Computed values

We ran PBE on orthorhombic ZnCdHg2S3Se (space group #25) and found that its atomic volume is 25.7 Å³/atom.
When monoclinic Zn2SiGeN4 (space group #7) is calculated with PBE, the atomic volume is 11.2 Å³/atom.
We ran rigid-ion Morse (force field) on monoclinic SnGe2O6 (space group #15) and found that its atomic volume is 13.7 Å³/atom.
We ran PBE on ZB GaAs and found that its atomic volume is 24.0 Å³/atom. Measurements on GaAs (F-43m) find a volume of 22.59 Å³/atom (diffraction).